Computed values

beta-Hg₂MoO₄, +1.6% [001] uniaxial strain by DFT-LDA → calculated min. direct gap 1.840 eV
CdHg₅Te₆ [P1] by r2SCAN meta-GGA → calculated min. direct gap 0.976 eV
WSe₃ [P4̄2₁m] by TPSS → calculated min. direct gap 0.775 eV
InAlSb₂ [P3m1], lattice fixed to that of GaAlSb₂ by GGA-PBEsol → calculated min. direct gap 0.712 eV
xenotime YPO₄, under +2.25% shear between [100] and [001] by HSE06@PBE → calculated min. direct gap 8.074 eV; vs experiment: unstrained YPO4 (I41/amd): band gap = 8.1 eV
CsPbClI₂ [Pmmm] by HSE06 hybrid DFT → calculated min. direct gap 3.141 eV
beta-Si₃N₄, +0.8% [0001] uniaxial strain by DFT-LDA → calculated min. direct gap 4.133 eV; vs experiment: unstrained Si3N4 (c (cubic), Fd-3m): band gap = 4.8 eV
Pb2BiNbO6 [Amm2] by r2SCAN+rVV10 → calculated min. direct gap 2.111 eV
Ti₂Sn₃O₁₀ [P4₂/mnm] by r2SCAN meta-GGA → calculated min. direct gap 2.265 eV
HfSnO4 [P-4m2] by GLLB-SC → calculated min. direct gap 3.906 eV
SiO₂ [I4₁/amd] by PBE+D3 → calculated min. direct gap 6.429 eV; vs experiment: SiO2 (P42/mnm): optical gap = 8.75 eV (single crystal, 290 K, optical absorption threshold)
Ga₅AlSb₆ [P31m] by HSE06@PBE → calculated min. direct gap 0.708 eV
MgSiN₂ [R3m], ε_biax = +3% in the (0001) plane by HSE06@PBE → calculated min. direct gap 2.462 eV; vs experiment: MgSiN2 (Pna21): smallest direct gap = 6.35 eV (film, optical transmittance)
PbSe [Cmcm] by GW (G0W0@PBE) → calculated min. direct gap 1.208 eV; vs experiment: PbSe (rocksalt, Fm-3m): smallest direct gap = 0.29 eV (300 K)
Ge₂Si₃ [C2/m] by DFT-LDA → calculated min. direct gap 0.694 eV
WSeTe, ultrathin sheet by HSE06 hybrid DFT → calculated min. direct gap 1.835 eV